TlSb4F13 (I-4): calculated and measured properties

Volume: calculated: r²SCAN 16.66 Å³/atom; PBE 18.16 Å³/atom; r²SCAN+rVV10 15.91 Å³/atom | lab: 16.99 Å³/atom (295 K, diffraction)